Calculations on orthorhombic B4Fe7V [No. 35] with PET-OMat-S (machine-learned potential) yield a volume of 9 Å³/atom. Calculations on tetragonal HZO (HfZrO4) [No. 115] (+1% isotropic strain within the (001) plane) with SevenNet-0+D3(BJ) (machine-learned potential) yield a volume of 11 Å³/atom. Calculations on α-quartz silica (+0.5% isotropic strain within the (0001) plane) with non-SCC DFTB (tight binding) yield a volume of 12 Å³/atom. In the lab, unstrained SiO2 (P3121) shows a volume of 12.62 Å³/atom (diffraction). With DFT-PBE, we obtain for monoclinic silicon carbide (SiC) [No. 8] a volume of 11 Å³/atom. As measured, SiC (R3m) has a volume of 10.33 Å³/atom (diffraction). Calculations on rhombohedral C4Si5Sn [No. 160] (at 15 GPa) with GFN1-xTB (tight binding) yield a volume of 12 Å³/atom. With DFT-PBEsol, we obtain for tetragonal O6RuSnSr2 [No. 87] (at 10 GPa) a volume of 12 Å³/atom. Calculations on Ge2Y2Te5 [P-3m1] (+3% biaxial strain in the (0001) plane) with rev-vdW-DF2 yield a volume of 32 Å³/atom. Calculations on HfSn2S6 [C2/m] (at 4.5 GPa) with rev-vdW-DF2 yield a volume of 21 Å³/atom. With PET-OMAD-S+D3(BJ) (machine-learned potential), we obtain for monoclinic InSbSeTe2 [No. 11] a volume of 27 Å³/atom. Calculations on wurtzite zinc sulfide [No. 186] (uniaxial strain ε = -1% along [11-20]) with DFT-PBEsol yield a volume of 19 Å³/atom. When unstrained ZnS (P63mc) is measured, the volume is 19.81 Å³/atom (diffraction). Calculations on cubic AgCuNiSn [No. 216] with DFT-PBEsol yield a volume of 15 Å³/atom. With DFT-PBE, we obtain for hexagonal C2RuTa3 [No. 194] a volume of 13 Å³/atom. Calculations on trigonal ClHg2P [No. 156] with PET-MAD-S 1.6 (machine-learned potential) yield a volume of 28 Å³/atom. With DFT-r2SCAN, we obtain for hexagonal InLa2 [No. 194] (+1% isotropic strain within the (0001) plane) a volume of 33 Å³/atom. With DFT (LDA), we obtain for orthorhombic PSbZn3 [No. 25] (+2.4% isotropic strain within the (001) plane) a volume of 21 Å³/atom. With MACE-MPA-0 (machine-learned potential), we obtain for ZnIn2SiO6 [P-6m2] a volume of 12 Å³/atom. Calculations on monoclinic AlIn2N6Sc3 [No. 12] with DFT-PBEsol yield a volume of 11 Å³/atom. Calculations on orthorhombic FeRu [No. 65] with DFT-PBE yield a volume of 13 Å³/atom. Calculations on cubic Ba2MnO6Ti [No. 225] with DFT-PBEsol (remark: not the ground state) yield a volume of 12 Å³/atom. With PET-OMat-S (machine-learned potential), we obtain for rhombohedral Cd5SSe7Zn3 [No. 160] (-1.2% isotropic strain within the (0001) plane) a volume of 27 Å³/atom. With DFT-PBEsol, we obtain for tetragonal AlCe2O6Ru [No. 123] (at 10 GPa) a volume of 11 Å³/atom. Calculations on Ru4GeSi3 [R3] with PET-OMat-S (machine-learned potential) yield a volume of 14 Å³/atom. Calculations on rock salt lithium chloride with DFT-PBE yield a volume of 17 Å³/atom. In experiments on it, the volume is 17.00 Å³/atom (diffraction). Calculations on Cu2Ni3Sn2 [Cm] (+1.2% biaxial strain in the (100) plane) with DFT-PBE yield a volume of 15 Å³/atom. With DFT (LDA), we obtain for In2GaAlS6 [Cm] a volume of 20 Å³/atom. Calculations on hexagonal CCdFKO3 [No. 187] with SevenNet-0+D3(BJ) (machine-learned potential) yield a volume of 14 Å³/atom. Experiment gives it a volume of 14.44 Å³/atom (293 K, diffraction). Calculations on tetragonal CaF8Ga2H2Sr [No. 139] (-1% isotropic strain within the (100) plane) with DFT-PBEsol yield a volume of 13 Å³/atom. With SevenNet-0 (machine-learned potential), we obtain for orthorhombic Cd4S2SeTe [No. 25] (Pm ordered phase, 62% dissimilar pairs) a volume of 29 Å³/atom. Calculations on monoclinic HfMoO5 [No. 6] (uniaxial strain ε = -4.5% along [100]) with DFT-PBE yield a volume of 14 Å³/atom. Calculations on cubic bismuth antimonide (BiSb) [No. 216] with TPSS yield a volume of 45 Å³/atom. Calculations on rhombohedral CrO3V [No. 146] with SevenNet-0 (machine-learned potential) yield a volume of 11 Å³/atom. Calculations on hexagonal cobalt(II) selenide (CoSe) [No. 194] (at 8 GPa) with optB88-vdW yield a volume of 14 Å³/atom. In the lab, CoSe (P63/mmc) at ambient pressure shows a volume of 15.12 Å³/atom (diffraction).